With PBE, we obtain for a neutral As vacancy (next to 1 Al) in Ba3AlAs3 [Cmce] (28-atom cell) (remark: doubtful: the moment doesn't fit the electron count, so bands are partly filled on this k-mesh) a net spin moment of the cell of 0.561 μB and a largest spin moment on one atom of 0.016 μB.

Calculations on Hf2TiCN2 [Imm2] with r²SCAN yield a density of states within about 0.4 eV of the Fermi level of 0.295 states/eV per atom.

With PBEsol, we obtain for the (110) surface of MnZn [Pm-3m] (10.4 Å film) a mean distance to the nearest neighbour of 2.543 Å, a distance between the film's outermost nuclei of 8.577 Å and a shortest distance between two atoms of 2.531 Å.

Calculations on a neutral Co-on-W antisite in D019 WCo3 [P63/mmc] (24-atom cell) with PBE yield a mean outward shift of the defect site's first shell of neighbours of -0.019 Å and a largest shift of a host atom of 0.027 Å.

Calculations on a neutral Mo vacancy (next to 9 Al and 3 Cu) in TaMo2CuAl7 [Cm] (33-atom cell, from the pure elements) with PW91 (remark: doubtful: it includes the strain energy of another functional's geometry) yield a formation energy of 0.63 eV.

Calculations on the (100) surface of Ni2GeNb [Pmmn] (8.0 Å film) with PBE yield a surface energy of 1.87 J/m².

Calculations on the Zn_Ga defect (site 2 of 2) in GaAlAs2 [Cm] (1 in 9) with r²SCAN+rVV10 yield a substitution energy of 1.00 eV.

Calculations on the (11-20) surface of manganese telluride [P63/mmc] (4.2 Å film) with PBE (remark: not the ground state) yield a magnetic moment of 2.23 μB per atom.

With r²SCAN, we obtain for SnSi3 [Pmma] a density of states within about 0.4 eV of the Fermi level of 0.102 states/eV per atom.

Calculations on the (110) surface of Rh2CdPb3 [Fmm2] (10.0 Å film) with PBE yield a work function of 4.03 eV.

With MACE-MPA-0 (machine-learned potential), we obtain for W substituting for Ti (site 2 of 2) in HfTiN2 [P2/m] (1 in 6) a substitution energy of 3.20 eV.

Calculations on the (11-20) surface of ScGaN2 [R-3m] (7.7 Å film) with PBE (remark: doubtful: it includes the strain energy of another functional's geometry) yield a surface energy of 2.12 J/m².

In experiments on Al0.75Ga0.25N (alloy, wurtzite, P63mc), the band gap is 5.25 eV (film, 300 K, deep-UV photoluminescence). With PBE0, we obtain for GaAl3N4 [P3m1] a theoretical widest gap near the Fermi level of 5.661 eV and a theoretical gap between filled and empty levels of 5.661 eV.

Calculations on YInGe2O7 [C2] with PBE yield a volume of 13.9 Å³ per atom.

Calculations on YGaO3 [R-3c] with PBEsol yield an electron effective mass of 0.51 electron masses.

Calculations on Ta3Nb2 [C2/m] with MACE-MPA-0 (machine-learned potential) yield a shear modulus (Hill average) of 26.79 GPa, a Young's modulus (Hill average) of 76.61 GPa, a Poisson's ratio (Hill average) of 0.430, a longitudinal speed of sound in a polycrystal of 4.063 km/s, a transverse speed of sound in a polycrystal of 1.424 km/s and an elastic Debye temperature of 182.8 K.